Calculated properties

We ran PBE on neutral interstitial hydrogen in ordered WS0.5Se1.5 (P3m1) (24-atom cell, chemical potentials of the pure elements) (remark: doubtful: it includes the strain energy of another functional's geometry) and found that its defect formation enthalpy ΔHf is 1.2 eV. We ran PET-MAD-S 1.6 (machine-learned potential) on a 2D slab of Ga6Te4SeS and found that its highest Γ-point phonon frequency of the simulation cell is 329.4 cm-1 and its mixing energy relative to isostructural Ga3Te2Se and Ga3Te2S sheets is 0.357 meV per atom. We ran PBEsol on the (100) B27 TiSi surface (film 16.3 angstroms in thickness) (remark: doubtful: it includes the strain energy of another functional's geometry) and found that its surface formation energy is 2.6 J/m2. We ran PET-OMat-S (machine-learned potential) on Nb6AlIr (Pm-3) and found that its GH is 78.04 GPa, its VRH Young's modulus is 204.1 GPa, its highest Γ-point phonon frequency of the simulation cell is 287.2 cm-1, its mixing energy relative to Nb3Ir and Nb3Al in the Pm-3n structure is -14.14 meV per atom, its ν (Hill average) is 0.308 and its polycrystalline P-wave velocity is 5.521 km s⁻¹. When the (100) Ga2AlP3 surface (I-4m2) (film 7.7 angstroms in thickness) is calculated with HSE06@PBE, the conduction band minimum below the vacuum level is 4.0 eV. When HfWN2 (P-6m2) is calculated with PBEsol, the cell volume per atom is 11 Å³ per atom. When the (111) surface of L12 Pd3Au (Pm-3m) (9.1 Å film) is calculated with PBE (remark: doubtful: it includes the strain energy of another functional's geometry), the surface formation energy is 1.1 J/m2. We ran PBE on the (11-20) AgAl surface (R-3m) (film 7.4 angstroms in thickness) and found that its avg. NN distance rNN is 2.755 Å, its height difference between the highest and lowest nuclei in the film is 5.918 Å and its smallest interatomic separation is 2.701 Å. We ran PBE on zirconium-site tantalum in ZrO2 (P4_2/nmc) (on 1 of 8 sublattice sites) (remark: doubtful: it includes the strain energy of another functional's geometry) and found that its substitution energy E_sub is 3.4 eV. We ran PBE on the (0001) surface of α-Zr (P63/mmc) (7.8 Å film) and found that its surface formation energy is 1.6 J/m2. In experiments on Zr (α (hcp), P63/mmc), the mean surface energy is 1.9 J/m². We ran PBEsol on tantalum-site lead (site 2 of 2) in ordered Ta0.6Nb0.4 (C2/m) (on 1 of 15 sublattice sites) (remark: doubtful: it includes the strain energy of another functional's geometry) and found that its substitution energy E_sub is 0.9 eV. When the (010) TaPO surface (P2_1/c) (film 8.5 angstroms in thickness) is calculated with r²SCAN (remark: doubtful: it includes the strain energy of another functional's geometry), the surface formation energy is 1.3 J/m2. We ran PBE on a neutral missing sulfur atom (site 2 of 2) in WSSe (P-6m2) (48-atom cell, chemical potentials of the pure elements) (remark: doubtful: it includes the strain energy of another functional's geometry) and found that its defect formation enthalpy ΔHf is 3.2 eV. When tantalum-site niobium in LaAgTa2O7 (I-4m2) (on 1 of 8 sublattice sites) is calculated with HSE06, the calculated widest gap in the density of states around EF is 2.570 eV and the calculated HOMO-LUMO energy gap ΔEHL is 2.570 eV. We ran HSE06@PBE on the (100) LiZnPS4 surface (I-4) (film 8.6 angstroms in thickness) and found that its conduction band minimum below the vacuum level is 3.2 eV. We ran HSE06@PBE on zinc-blende CdS (F-43m) and found that its calculated E_gap is 2.1 eV. In experiments on it, the band gap is 2.42 eV (sphalerite, 298 K). We ran GFN1-xTB (tight binding) on carbon-site arsenic (site 3 of 3) in ordered Sn0.2Si0.8C (I-4m2) (on 1 of 25 sublattice sites) and found that its calculated widest gap in the density of states around EF is 1.786 eV and its calculated HOMO-LUMO energy gap ΔEHL is 0.000 eV. We ran PBE on LiAg2Ga (Fm-3m) and found that its density of states N(E) averaged over approximately EF ± 0.2 eV is 0.263 states/eV per atom and its mean magnitude of the group velocity on the Fermi surface is 12.46 10⁵ m/s. We ran WC on a neutral missing oxygen atom (next to 1 Nb and 2 V) in VNbO4 (P2_1/c) (36 atoms per supercell) and found that its density of states N(E) averaged over approximately EF ± 0.4 eV is 0.438 states/eV per atom, its spin polarization near the Fermi level is 52.30 %, its total spin magnetic moment of the cell is 13.57 μB and its highest spin magnetic moment among all atomic sites is 1.843 μB. We ran PBEsol on the (010) Ga3NPAs surface (Cm) (film 3.7 angstroms in thickness) and found that its ionization energy is 5.6 eV. When α-PbO2-type SnO2 (Pbcn) is calculated with MACE-MPA-0 (machine-learned potential), the cell volume per atom is 12 Å³ per atom. In the lab, SnO2 (P42/mnm) shows a volume of 11.92 Å³/atom (diffraction). When iron-site aluminum in filled skutterudite LaFe4P12 (25% Al doping) is calculated with PBEsol, the density of states N(E) averaged over approximately EF ± 0.4 eV is 0.174 states/eV per atom. When L11 PtCu (R-3m) is calculated with PBE, the density of states N(E) averaged over approximately EF ± 0.2 eV is 0.441 states/eV per atom and the mean magnitude of the group velocity on the Fermi surface is 7.245 10⁵ m/s. We ran PBEsol on wadsleyite (Mg2SiO4) (Imma) and found that its lattice parameter along the a axis is 5.712 Å, its b-axis lattice constant is 11.46 Å and its lattice parameter c is 8.261 Å. In experiments on it, a = 5.698, b = 11.438, c = 8.257 Å (diffraction, on the paper's own axes).